At the DFT (PBEsol) level, SnSi (F-43m) (remark: without LO-TO splitting) shows a maximum zone-center phonon frequency (no LO-TO splitting) of 344 cm⁻¹.

According to DFT (PBE), SnPSe3 (P2_1/c, no. 14) (remark: doubtful: the k-points may have missed a band edge, or a crossing of bands) has a conduction-band effective mass of 0.63 m₀.

When unstrained Pt3Ag (Pm-3m) is measured, the volume is 14.83 Å³/atom (diffraction). According to DFT (PBEsol), Pt3Ag (Cmmm, no. 65) (-1% axial strain in the [001] direction) has a volume of 15.2 A^3/atom.

According to PBEsol+D3, CdZnSe2 (P3m1) has a single-crystal elastic constant C13 of 48.44 GPa, a single-crystal elastic constant C33 of 109.3 GPa, a single-crystal elastic constant C44 of 14.03 GPa, a Hill-averaged Poisson ratio of 0.379, a polycrystalline P-wave velocity of 3.909 km s⁻¹ and a transverse acoustic velocity vT in polycrystalline form of 1.726 km s⁻¹.

As measured, GeS2 (amorphous) has an optical gap of 3.2 eV (298 K, approximate). At the PBE+D3(BJ) level, 1T-GeS2 (P-3m1) shows a computed band gap Eg of 0.61 eV.

According to PET-OMAD-S (machine-learned potential), AgNCO (R3m) has a volume of 14.5 A^3/atom.

According to HSE06@PBE, MgAgPO4 (Cmcm, no. 63) has a computed lowest direct bandgap of 4.637 eV.

In the lab, Cu (Fm-3m) shows a volume of 11.49 Å³/atom (180 K, diffraction). At the SCAN level, Cu (Fm-3m) shows a volume of 11.3 A^3/atom.

At the r2SCAN meta-GGA level, PbGeSi2O8 (P3, no. 143) shows a harmonic average of the effective mass of holes over crystal directions of 3.028 m₀.

Measurements on SiC (3C, F-43m) find a smallest direct gap of 5.8 eV (X5v-X1c critical point transition, assigned with band calculation, reflectivity). At the DFT-LDA level, wurtzite silicon carbide (starting from the wurtzite structure) shows a computed lowest direct bandgap of 3.899 eV.

At the SevenNet-0+D3(BJ) (machine-learned potential) level, Hf2ZrS6 (R-3, no. 148) shows a volume of 21.6 A^3/atom.

Measurements on PbTiO3 (tetragonal, P4mm) at ambient pressure find a highest zone-centre phonon of 794 cm⁻¹ (single crystal, A1(LO3) mode, Raman). At the DFT (PBEsol) level, cubic lead titanate (Pm-3m, no. 221) (under 12 GPa) (remark: without LO-TO splitting) shows a maximum zone-center phonon frequency (no LO-TO splitting) of 568 cm⁻¹.

In the lab, unstrained SiO2 (C2221) shows a volume of 15.08 Å³/atom (diffraction). According to non-SCC DFTB (tight binding), orthorhombic tridymite (silica) (C222_1, no. 20) ((001) biaxial strain, ε = +1%) has a volume of 14.2 A^3/atom.

According to RPBE, YSc2Ga2N5 (R-3m, no. 166) has a computed band gap Eg of 1.00 eV.

According to DFT (PBE), TlAl2 (P-3m1) has a volume of 22.0 A^3/atom.

According to DFT (PBE), MgZnSe2 (Cmmm, no. 65) has a compression modulus of 46 GPa.

At the PET-OMat-S+D3(BJ) (machine-learned potential) level, orthorhombic magnesium germanium nitride ((001) biaxial strain, ε∥ = -3%, ε⊥ = 0) shows a strain energy of 27.29 meV atom⁻¹ and an average in-plane stress (tensile positive) of -13.28 GPa.

According to HSE06 hybrid DFT, BaAl2HfO6 (P4/mmm, no. 123) has a computed band gap Eg of 3.52 eV.

According to PW91, YZnSi (P-62m, no. 189) (remark: doubtful: it includes the strain energy of another functional's geometry) has an E_f of -0.53 eV/atom.

At the DFT (PBEsol) level, trigonal potassium hexafluorogermanate (uniaxially strained by +1.5% along [0001], zero transverse strain) (remark: doubtful) shows a harmonic average of the effective mass of holes over crystal directions of 6.684 m₀.

According to r2SCAN meta-GGA, delta-tungsten mononitride (P-6m2, no. 187) has a N(E) within ~0.2 eV of EF of 0.494 states/eV per atom and a mean magnitude of the group velocity on the Fermi surface of 7.288 10⁵ m/s.

According to DFT (PBEsol), InGa6As7 (R3m, no. 160) (under 8 GPa) has a computed band gap Eg of 0.55 eV.

According to GFN1-xTB (tight binding), Ti3VC2N2 (R-3m) has a volume of 8.9 A^3/atom.

At the DFT (PBEsol) level, Li2TaNbO6 (R3) (remark: without LO-TO splitting) shows a maximum zone-center phonon frequency (no LO-TO splitting) of 895 cm⁻¹.